formula, symmetry, functional, remark, result, lab value
orthorhombic HfTi6Nb, "Amm2, orthorhombic", r2SCAN, -, principal component of the electric field gradient at the hafnium site 6.12 ×10²¹ V/m²; EFG asymmetry parameter η at the Hf site 0.18; unsigned quadrupole coupling constant (QCC) of Hf 499 MHz; highest zero-field quadrupole resonance frequency of the Hf nuclei 107 MHz; principal component of the electric field gradient at the niobium site -1.83 ×10²¹ V/m²; EFG asymmetry parameter η at the Nb site 0.61, -
orthorhombic VW3Mo4, "Pmmm, orthorhombic", r2SCAN, -, V 3d projected DOS at the Fermi level (states/eV per V atom) 0.48; W 5d projected DOS at the Fermi level (states/eV per W atom) 0.28; Mo 4d projected DOS at the Fermi level (states/eV per Mo atom) 0.45, -
orthorhombic NiBiSb, "Pmn2_1, orthorhombic", r2SCAN, -, DOS(E_F) (with SOC) 0.48 per eV per atom, -
C4H10CdCl4F6N2, C2/c, r²SCAN+rVV10, -, ΔE_hull 91 meV atom⁻¹; atomization energy per atom 3.81 eV atom⁻¹; mass per unit volume 2.34 g/cc, -
monoclinic PdAu3Al, "C2/m, monoclinic", r2SCAN, -, formation energy per atom -0.32 eV atom⁻¹, -
triclinic NiV2O4(SeO3)2, "P-1, triclinic", r²SCAN+U shifted to the HSE06 gap, -, "E_onset (direct absorption, α = 1/μm) 3.44 eV; calculated onset–gap separation (E_onset − E_gap) 0.22 eV; E_onset (direct absorption, α = 10/μm) 3.51 eV; α_direct at λ = 589 nm 0.00 per μm; ideal PCE at 0.5 μm absorber thickness (direct transitions only) 1.4 %", -
VS2Br2, P-1, r²SCAN+rVV10, -, electron band mass 8.20 m0, -
tetragonal Zr5Fe4Pd, "P4/mmm, tetragonal", r2SCAN, -, unscreened plasma frequency 3.69 eV; root-mean-square Fermi velocity 3.41 ×10⁵ m/s; λ × ρ_0 14.6 ×10⁻¹⁶ Ω m²; lowest free-carrier plasma energy 2.00 eV; max. plasma freq. 4.30 eV; ρλ along the most favorable axis 11.0 ×10⁻¹⁶ Ω m², -
monoclinic Er2Al3Si2, "C2/m, monoclinic", r2SCAN, -, "CIELAB lightness 80; a* (CIELAB colour) 0.00; CIELAB b* (+ yellow, − blue) -1; C* (CIELAB color) 1", -
orthorhombic BaYCuSi3, "Fmmm, orthorhombic", r2SCAN, -, ε_2^inter(3 eV) 13; ε_2^inter(5 eV) 8.8, -
tetragonal RaReO4, "I4_1/a, tetragonal", r2SCAN, -, principal component of the electric field gradient at the oxygen site 4.64 ×10²¹ V/m²; EFG asymmetry parameter η at the O site 0.85; unsigned quadrupole coupling constant (QCC) of O 2.87 MHz; highest zero-field quadrupole resonance frequency of the O nuclei 0.778 MHz, -
AuSe6Cl2, P-1, r²SCAN+rVV10, -, volume 26.3 Å³ per atom, -
Rb2Na4Co2O5, P42/mnm, r²SCAN+U, -, electron band mass 0.66 m0, -
BaRh2P2, C2/c, r2SCAN, "metallic, and in good metals electrons carry most of the heat", bulk modulus divided by modulus of rigidity 2.79; longitudinal speed of sound 5.09 km/s; transverse speed of sound 2.51 km/s; mean sound velocity v_m 2.81 km/s; Debye temp. 309 K; minimal lattice thermal conductivity (k_min) 0.77 W/mK, "BaRh2P2 (I4/mmm): Debye temperature = 268 K (polycrystal, calorimetric, T^3 term of the specific heat)"
PdPt5Sn2, Pbam, r2SCAN, -, "CIELAB lightness 84; a* (CIELAB colour) -1; CIELAB b* (+ yellow, − blue) 4; C* (CIELAB color) 4", -
rhombohedral WPd2Cu, "R3m, rhombohedral", r2SCAN, -, resistivity–mean free path product along the worst axis 14.8 ×10⁻¹⁶ Ω m², -